Compound  Symmetry  Case  Theory  Volume [Å3/atom]  experimental value
MoCr3Al2C2  P3m1  -0.5% biaxial strain in the (10-10) plane  HSEsol  11.0  -
Nb2InO6  C2/m  at 8 GPa  SevenNet-0 (machine-learned potential)  12.7  -
SiSe2  P21/c  -1% uniaxial strain along [010]  GGA-PBEsol  25.3  unstrained SiSe2 (Ibam): volume 28.25 Å³/atom (diffraction)
Cl₅La₃O₄Ti  Pnma  -1% biaxial strain parallel to (100)  GGA-PBEsol  18.6  -
AlAsIn₄N₄  R3m  uniaxially strained by -1.2% along [0001]  PET-OMat-S (machine-learned potential)  16.9  -
SSeV₃  Cmcm  -  BEEF-vdW  16.5  -
AlB₂Ga₅N₈  P3m1  external pressure of 12 GPa  r²SCAN  9.5  -
Br₂GeLa₂  P3̄m1  -  HSE06+D3(BJ)  31.7  -